{"compound": "fluorite-type ZrH2", "method": "DFT-r2SCAN", "mean atomic volume [Å³ per atom]": 9.2, "lab value": "ZrH2 (I4/mmm): volume = 9.13 Å³/atom (diffraction)"}
{"compound": "Sr2OI2", "space_group": "#72", "system": "+1% biaxial strain in the (100) plane, other dimensions held", "method": "DFT-PBE", "E_strained − E_unstrained [meV/atom]": 1.243, "mean in-plane stress (negative in compression) [GPa]": 0.636}
{"compound": "Bi2O3", "space_group": "#164", "system": "at 3 GPa", "method": "PBE+D4", "calculated band gap [eV]": 1.00, "lab value": "Bi2O3 (α) at ambient pressure: band gap = 2.85 eV (indirect)"}
{"compound": "A15 V3Ir", "space_group": "#223", "method": "DFT (LDA)", "mean atomic volume [Å³ per atom]": 12.9, "lab value": "volume = 13.70 Å³/atom (diffraction)"}
{"compound": "TlInClBr", "space_group": "P4mm", "system": "-1% uniaxial strain along [001]", "method": "DFT (LDA)", "remark": "doubtful", "m_h* (harmonic average over directions) [m_0]": 0.213}
{"compound": "SiSe2", "space_group": "#5", "method": "DFT-PBEsol", "ΔE_f [eV per atom]": -0.26, "lab value": "SiSe2 (phase not stated): formation enthalpy = -177.6 kJ/mol, or -0.6136 eV/atom (single crystal, 298.15 K, fluorine combustion calorimetry)"}
{"compound": "PbGeS2", "space_group": "#26", "system": "-1.5% uniaxial strain along [100]", "method": "r2SCAN+rVV10", "m_h* (harmonic average over directions) [m_0]": 3.200}
{"compound": "Mg3ZnO4", "space_group": "#166", "method": "DFT-PBEsol", "Hill-averaged shear modulus G_H [GPa]": 102.0, "Hill-averaged Young's modulus [GPa]": 253.7, "second-order elastic constant C11 [GPa]": 321.7, "second-order elastic constant C12 [GPa]": 93.32, "second-order elastic constant C13 [GPa]": 80.40}
{"compound": "orthorhombic NiSi", "space_group": "#62", "system": "+0.8% biaxial strain in the (001) plane", "method": "DFT (LDA)", "remark": "doubtful: the k-mesh, or the interpolation on it, may be too coarse", "electronic DOS in a window of about ±0.2 eV centered on the Fermi energy [states/eV per atom]": 0.250}
{"compound": "VNbO4", "space_group": "Pmma", "system": "+3% uniaxial strain along [010]", "method": "DFT-HSE06", "largest local magnetic moment (spin contribution) [μB]": 1.159}
{"compound": "Zn3HgSeSTe2", "space_group": "#156", "method": "DFT-PBEsol", "ΔE_f [eV per atom]": -0.39}
{"compound": "MgZnSe2", "space_group": "#160", "method": "MACE-MPA-0 (machine-learned potential)", "remark": "without LO-TO splitting", "top zone-centre optical mode [1/cm]": 277}
{"compound": "RuSbS", "space_group": "P21/c", "method": "HSE06@PBE", "calculated lowest direct band-gap energy E_dir [eV]": 1.807}
{"compound": "Sb4O5S5", "space_group": "#2", "method": "DFT-PBE", "ΔE_f [eV per atom]": -0.25}
{"compound": "Cu2HfWO6", "space_group": "#148", "method": "DFT-PBEsol", "ΔE_f [eV per atom]": -1.94}
{"compound": "TiSiC2", "space_group": "#186", "system": "-1% biaxial strain in the (0001) plane", "method": "DFT-HSE06", "calculated lowest direct band-gap energy E_dir [eV]": 1.726}
{"compound": "alpha-Co", "space_group": "#194", "system": "-1% biaxial strain in the (0001) plane", "method": "MEAM (force field)", "E_strained − E_unstrained [meV/atom]": 2.665, "mean in-plane stress (negative in compression) [GPa]": -3.943}
{"compound": "Ca2LaTaO6", "space_group": "#87", "method": "DFT-PBE", "density ρ [g/cm3]": 5.565, "average distance from each atom to its closest neighbor [Å]": 2.137, "lattice parameter a [Å]": 5.887, "lattice parameter c [Å]": 8.542, "average La-site bond length (6 nearest neighbors) [Å]": 2.359}
{"compound": "akimotoite (MgSiO3)", "space_group": "R-3", "method": "MACE-MPA-0 (machine-learned potential)", "mean atomic volume [Å³ per atom]": 9.0, "lab value": "volume = 8.75 Å³/atom (diffraction)"}
{"compound": "ScHfCr4", "space_group": "#164", "method": "DFT-PBE", "largest local magnetic moment (spin contribution) [μB]": 0.000}
{"compound": "GaAlAsSb", "space_group": "#160", "system": "+2.4% biaxial strain in the (0001) plane, other dimensions held", "method": "DFT-PBEsol", "calculated band gap [eV]": 0.00}
{"compound": "Co3Pd5Ni2", "space_group": "#156", "method": "EAM (force field)", "remark": "without LO-TO splitting", "top zone-centre optical mode [1/cm]": 281}
{"compound": "AuInO2", "space_group": "#194", "system": "-2.4% uniaxial strain along [11-20]", "method": "DFT-PBEsol", "E_strained − E_unstrained [meV/atom]": 3.507, "applied uniaxial stress (σ > 0 for tension) [GPa]": -3.009}
{"compound": "rhombohedral MoS2", "method": "non-SCC DFTB+LJ (tight binding)", "calculated lowest direct band-gap energy E_dir [eV]": 2.195}
{"compound": "CoBr2", "space_group": "#164", "method": "r2SCAN+rVV10", "largest local magnetic moment (spin contribution) [μB]": 2.586, "lab value": "ordered moment = 2.8 μB (for Co, by neutron diffraction)"}
{"compound": "Au3Ga3Bi2", "space_group": "#25", "system": "on the lattice of Au3Ga3Sb2", "method": "DFT-PBEsol", "calculated band gap [eV]": 0.00}
{"compound": "LuIr3B2", "space_group": "P6/mmm", "method": "DFT-r2SCAN", "calculated band gap [eV]": 0.00}
{"compound": "Nb2NO", "space_group": "#166", "method": "MACE-MPA-0 (machine-learned potential)", "remark": "doubtful: it relaxed to a cell whose proportions differ from the given one's by over 8%", "mean atomic volume [Å³ per atom]": 11.3}
{"compound": "MgCd2PAs", "space_group": "P3m1", "method": "PBE0@PBE", "remark": "doubtful: the step to a band edge, which was taken from another method's bands, may not hold here", "calculated band gap [eV]": 1.32}
{"compound": "TiMo2ReS8", "space_group": "#156", "system": "+3% biaxial strain in the (0001) plane", "method": "PBE+D3(BJ)", "calculated band gap [eV]": 0.00}
{"compound": "BaTe3", "space_group": "P-421m", "system": "-1.2% uniaxial strain along [100]", "method": "PET-OMat-S (machine-learned potential)", "E_strained − E_unstrained [meV/atom]": 0.311, "applied uniaxial stress (σ > 0 for tension) [GPa]": -0.242}
{"compound": "FeMo2", "space_group": "P-3m1", "system": "P-3m1 order with 42% unlike pairs", "method": "DFT-PBE", "net magnetic moment μ [μB per atom]": 0.72}